Simulation summary

r²SCAN+D3(BJ)-ATM gives Hf incorporated on the Ca sublattice (Hf_Ca) in calcium fluoride [Fm-3m, #225] (1 of 8 replaced) a theoretical widest band gap in the vicinity of the Fermi level of 7.327 eV and a theoretical highest occupied to lowest unoccupied eigenvalue gap of 0.279 eV. When undoped CaF2 (Fm-3m) is measured, the band gap is 12.5 eV.
HSE06 predicts that Ga2Al4N3P3 [Cm, #8] has a theoretical widest band gap in the vicinity of the Fermi level of 1.084 eV and a theoretical highest occupied to lowest unoccupied eigenvalue gap of 1.084 eV.
r2SCAN predicts that a neutral Se-site vacancy (V_Se) (site 3 of 3) in ordered ZnS0.2Se0.6Te0.2 [P1, #1] (supercell of 30 atoms) has a theoretical widest band gap in the vicinity of the Fermi level of 2.077 eV and a theoretical highest occupied to lowest unoccupied eigenvalue gap of 2.077 eV.
r2SCAN predicts that I incorporated on the S sublattice (I_S) (site 4 of 7) in CdZn6S7 [R3m, #160] (1 of 21 replaced) has a theoretical widest band gap in the vicinity of the Fermi level of 1.787 eV and a theoretical highest occupied to lowest unoccupied eigenvalue gap of 0.000 eV.
PBEsol0 predicts that KAgZrF6 [P312] has a theoretical widest band gap in the vicinity of the Fermi level of 6.135 eV, a theoretical highest occupied to lowest unoccupied eigenvalue gap of 6.135 eV, a G_H of 8.42 GPa, a Hill-averaged Young's modulus of 22.45 GPa, a C11 of 45.31 GPa and a C12 of 30.39 GPa.
HISS gives Sn incorporated on the Si sublattice (Sn_Si) (site 1 of 3) in Fe4TiSi3 [P4/mmm, #123] (1 of 12 replaced) a theoretical widest band gap in the vicinity of the Fermi level of 1.620 eV and a theoretical highest occupied to lowest unoccupied eigenvalue gap of 1.620 eV.
r2SCAN predicts that the neutral O interstitial (O_i) in ordered Sn0.5Ge0.5Se [P2_1/c, #14] (supercell of 32 atoms) has a theoretical widest band gap in the vicinity of the Fermi level of 1.046 eV and a theoretical highest occupied to lowest unoccupied eigenvalue gap of 1.046 eV.
HSE03 gives Zn incorporated on the Ge sublattice (Zn_Ge) in GeCu2O4 [C2/c, #15] (1 of 4 replaced) (remark: doubtful) a theoretical widest band gap in the vicinity of the Fermi level of 1.249 eV.
HSE06 predicts that Bi incorporated on the Sb sublattice (Bi_Sb) (site 5 of 7) in In4Al3Sb7 [Cm, #8] (1 of 21 replaced) has a theoretical widest band gap in the vicinity of the Fermi level of 0.961 eV and a theoretical highest occupied to lowest unoccupied eigenvalue gap of 0.961 eV.
r²SCAN0 predicts that lead diselenide [Pnnm, #58] has a theoretical widest band gap in the vicinity of the Fermi level of 1.449 eV and a theoretical highest occupied to lowest unoccupied eigenvalue gap of 1.449 eV.
DD-r²SCANH gives Cs2K2HgSb2 [R-3m] a theoretical widest band gap in the vicinity of the Fermi level of 1.892 eV and a theoretical highest occupied to lowest unoccupied eigenvalue gap of 1.892 eV.
HSE06+D3(BJ) gives a neutral F-site vacancy (V_F) (site 5 of 6) in BaBi2F12 [P-1, #2] (supercell of 30 atoms) (remark: doubtful: a label or description may not fit the structure that was computed) a theoretical widest band gap in the vicinity of the Fermi level of 3.524 eV and a theoretical highest occupied to lowest unoccupied eigenvalue gap of 1.743 eV.
evGW0@r²SCAN predicts that Al8NP7 [P-4m2, #115] has a theoretical widest band gap in the vicinity of the Fermi level of 1.801 eV and a theoretical highest occupied to lowest unoccupied eigenvalue gap of 1.801 eV.
HSE06 gives Sr3Ca3As4P2 [P-62m, #189] a theoretical widest band gap in the vicinity of the Fermi level of 0.747 eV and a theoretical highest occupied to lowest unoccupied eigenvalue gap of 0.747 eV.
HSE12 gives N substituting for O (4-fold site) in Zn2SiO4 [P-3m1] (12.5% N) a theoretical widest band gap in the vicinity of the Fermi level of 3.467 eV, a theoretical highest occupied to lowest unoccupied eigenvalue gap of 0.000 eV, a net spin magnetisation per cell of 1 Bohr magnetons and a largest local magnetic moment (spin contribution) of 0.495 Bohr magnetons. Measurements on undoped Zn2SiO4 (willemite, R-3) find a band gap of 5.4 eV.
DD-r²SCANH predicts that CsPbBr3 [Cmcm] has a theoretical widest band gap in the vicinity of the Fermi level of 4.745 eV and a theoretical highest occupied to lowest unoccupied eigenvalue gap of 4.745 eV.
r²SCAN+SOC predicts that Te incorporated on the Sb sublattice (Te_Sb) (site 2 of 4) in ordered Ga0.4Al0.6As0.2Sb0.8 [P1, #1] (1 of 12 replaced) has a theoretical widest band gap in the vicinity of the Fermi level of 0.539 eV and a theoretical highest occupied to lowest unoccupied eigenvalue gap of 0.000 eV.
PBEsol predicts that Fe incorporated on the Al sublattice (Fe_Al) in rhombohedral BiAlO3 (1 of 8 replaced) (remark: doubtful) has a theoretical widest band gap in the vicinity of the Fermi level of 1.073 eV.
TASK predicts that ordered In0.375Ga0.375Al0.25P [Pmm2, #25] has a theoretical widest band gap in the vicinity of the Fermi level of 2.264 eV and a theoretical highest occupied to lowest unoccupied eigenvalue gap of 2.264 eV.
evGW0@r²SCAN predicts that calcium tungsten oxide [C2/c, #15] has a theoretical widest band gap in the vicinity of the Fermi level of 6.618 eV and a theoretical highest occupied to lowest unoccupied eigenvalue gap of 6.618 eV.
HSE06 predicts that Bi incorporated on the S sublattice (Bi_S) in ordered Mg0.5Cd0.5S0.5Se0.5 [Pmc2_1, #26] (1 of 8 replaced) (remark: doubtful) has a theoretical widest band gap in the vicinity of the Fermi level of 0.978 eV.
rVV10 gives a neutral I-site vacancy (V_I) (site 1 of 2) in silver(I) iodide [P6_3mc, #186] (supercell of 32 atoms) (remark: doubtful: the moment doesn't fit the electron count, so bands are partly filled on this k-mesh) a theoretical widest band gap in the vicinity of the Fermi level of 0.528 eV and a theoretical highest occupied to lowest unoccupied eigenvalue gap of 0.000 eV. As measured, undoped AgI (cubic) has a band gap of 2.8 eV.
HSE06 gives orthorhombic inverse perovskite Sr3SiO a theoretical widest band gap in the vicinity of the Fermi level of 0.757 eV and a theoretical highest occupied to lowest unoccupied eigenvalue gap of 0.757 eV. Measurements on it find an optical gap of 0.84 eV (from a Tauc plot for a direct gap, at room temperature, by diffuse reflectance, on a pressed powder).
PBEsol gives Na incorporated on the Mg sublattice (Na_Mg) in cubic magnesium peroxide (1 of 16 replaced) a theoretical widest band gap in the vicinity of the Fermi level of 3.791 eV and a theoretical highest occupied to lowest unoccupied eigenvalue gap of 0.000 eV. When MgO2 (Pa-3) is measured, the optical gap is 4.41 eV (nanostructure, UV-Vis absorption).